Calculated properties

- enargite-type Cu₃PS₄, neutral hydrogen interstitial, 32-atom supercell: r2SCAN+rVV10 (remark: doubtful: the moment doesn't fit the electron count, so bands are partly filled on this k-mesh) calculated widest gap near the Fermi level 0.407 eV, calculated gap between filled and empty levels 0.000 eV
- B₂PN in P4̄m2, sulfur replacing phosphorus, with 25% sulfur: PW91 calculated widest gap near the Fermi level 0.555 eV, calculated gap between filled and empty levels 0.000 eV
- GeSi₅N₈ in Pm, neutral germanium-on-silicon antisite (site 2 of 5), 28-atom supercell: PBEsol calculated widest gap near the Fermi level 3.849 eV, calculated gap between filled and empty levels 3.849 eV
- MgZn₅O₆ in Cm, copper replacing zinc (site 5 of 5), on 1 of 15 sublattice sites: r2SCAN+D3(BJ) calculated widest gap near the Fermi level 0.512 eV, calculated gap between filled and empty levels 0.512 eV
- CdZnSSe in Pmm2, manganese replacing zinc, +0.75% biaxial strain in the (100) plane ({100} in the parent tetragonal cell), 1/8 doping: HSE06 calculated widest gap near the Fermi level 1.927 eV, calculated gap between filled and empty levels 1.927 eV, net spin moment of the cell 5 μB, largest spin moment on one atom 4.259 μB; vs observed: Cd0.5Zn0.5S0.5Se0.5 (wurtzite, P63mc): band gap = 2.45 eV (film, 300 K, optical transmission)
- SnSi₂C₃ in P3m1, neutral carbon-on-silicon antisite (site 2 of 2), 24-atom supercell: MS2 calculated widest gap near the Fermi level 0.801 eV, calculated gap between filled and empty levels 0.801 eV
- InAlSb₂ in P4̄m2, gallium replacing aluminum, -2.25% biaxial strain in the (001) plane, 1/8 doping: HSE06@PBE calculated widest gap near the Fermi level 1.216 eV, calculated gap between filled and empty levels 1.216 eV
- GaAl₃O₆ in R3, neutral vacant oxygen site (site 1 of 2), 40-atom supercell: HSE06 calculated widest gap near the Fermi level 5.200 eV, calculated gap between filled and empty levels 5.200 eV; vs observed: GaAl3O6 (alloy, R-3c): band gap = 7.88 eV (film, XPS energy-loss onset)
- SnC in P6₃mc, neutral tin-on-carbon antisite (site 1 of 3), 36-atom supercell: HSE06@PBE (remark: doubtful) calculated widest gap near the Fermi level 0.923 eV
- Ga₃PAsSb in Imm2: PBE0@PBE calculated widest gap near the Fermi level 1.622 eV, calculated gap between filled and empty levels 1.622 eV
- Sc₃InN₄ in R3̄m: PBE0 calculated widest gap near the Fermi level 2.415 eV, calculated gap between filled and empty levels 2.415 eV
- Mg₄TeSe₃ in P4̄3m: SCAN calculated widest gap near the Fermi level 2.668 eV, calculated gap between filled and empty levels 2.668 eV
- Ga₂SeS in P3m1: PBE+D3(BJ) calculated widest gap near the Fermi level 0.999 eV, calculated gap between filled and empty levels 0.999 eV
- Ge2Si5 in P1: HSE06 calculated widest gap near the Fermi level 1.127 eV, calculated gap between filled and empty levels 1.127 eV
- BeZnSe2 in P3m1, neutral Be-on-Zn antisite, 36-atom cell: PBE calculated widest gap near the Fermi level 2.201 eV, calculated gap between filled and empty levels 2.201 eV
- GaAlAs2 in P3m1: WC calculated widest gap near the Fermi level 0.922 eV, calculated gap between filled and empty levels 0.922 eV
- BaI₂ in P31m: HSE06 calculated widest gap near the Fermi level 4.005 eV, calculated gap between filled and empty levels 4.005 eV
- HfTiO₄ in Pmma: PBE calculated widest gap near the Fermi level 2.058 eV, calculated gap between filled and empty levels 2.058 eV; vs observed: HfTiO4 (orthorhombic, Pbcn): optical gap = 3.42 eV (film, annealed, indirect allowed transition, XPS Hf:Ti 0.38:0.62, optical absorption)
- chalcopyrite MgGeP₂: r2SCAN+D3(BJ) calculated widest gap near the Fermi level 1.753 eV, calculated gap between filled and empty levels 1.753 eV; vs observed: MgGeP2 (sphalerite, F-43m): band gap = 2.0 eV
- Mg₄SnGeSi₂N₈ in P1: PBEsol calculated widest gap near the Fermi level 2.670 eV, calculated gap between filled and empty levels 2.670 eV
- Ga₂Al₂As₃P in Pm: r2SCAN calculated widest gap near the Fermi level 1.404 eV, calculated gap between filled and empty levels 1.404 eV
- MgZnO2 in Cm, Cd substituting for Mg (site 2 of 3), 1 in 6: HSE06@PBE calculated widest gap near the Fermi level 3.232 eV, calculated gap between filled and empty levels 3.232 eV; vs observed: Mg0.5Zn0.5O (alloy): band gap = 4.5 eV (film)
- In₄AlGaN₆ in Cm, neutral native nitrogen interstitial, 36-atom supercell: HSE06 (remark: doubtful) calculated widest gap near the Fermi level 0.486 eV
- galena (PbS) in Fm-3m, neutral S-on-Pb antisite, 32-atom cell: r2SCAN+rVV10 calculated widest gap near the Fermi level 0.207 eV, calculated gap between filled and empty levels 0.000 eV; vs observed: undoped PbS (Fm-3m): band gap = 0.41 eV (powder, diffuse reflectance)
- Mg₂CdHgTe₄ in P1: HSE06@PBE calculated widest gap near the Fermi level 1.834 eV, calculated gap between filled and empty levels 1.834 eV
- W₂Mo₂SSe₇ in Pm, neutral vacant selenium site (site 4 of 7), 24-atom supercell: HSE06 calculated widest gap near the Fermi level 0.981 eV, calculated gap between filled and empty levels 0.981 eV
- ScYAlN₃ in P3m1, lead replacing yttrium, on 1 of 4 sublattice sites: HSE06 (remark: doubtful: the moment doesn't fit the electron count, so bands are partly filled on this k-mesh) calculated widest gap near the Fermi level 0.424 eV, calculated gap between filled and empty levels 0.000 eV, net spin moment of the cell 0.748 μB, largest spin moment on one atom 0.137 μB
- Al₂O₃ in R3m, biaxially strained by -2% in the (0001) plane: HSE06@PBE calculated widest gap near the Fermi level 6.127 eV, calculated gap between filled and empty levels 6.127 eV; vs observed: unstrained Al2O3 (hR10, R-3c): band gap = 8.7 eV (ceramic, >99% purity)
- alpha-quartz SiO₂ in P3₂21, neutral vacant silicon site, 27-atom supercell: HSE06@PBE calculated widest gap near the Fermi level 4.166 eV, calculated gap between filled and empty levels 2.023 eV, net spin moment of the cell 4 μB, largest spin moment on one atom 0.578 μB; vs observed: undoped SiO2 (hexagonal, P3121): band gap = 8.9 eV (direct)
- GeSc2Te4 in I-4m2, Pb substituting for Sc (site 2 of 2), 25% Pb: SCAN calculated widest gap near the Fermi level 0.525 eV, calculated gap between filled and empty levels 0.000 eV
- Cu₂InAlO₄ in R3̄m: AM05 calculated widest gap near the Fermi level 0.705 eV, calculated gap between filled and empty levels 0.705 eV
- GeSe₂ in I4̄2d, chlorine replacing selenium, on 1 of 16 sublattice sites: TASK calculated widest gap near the Fermi level 1.158 eV, calculated gap between filled and empty levels 0.635 eV; vs observed: undoped GeSe2 (amorphous): optical gap = 2.2 eV (optical absorption)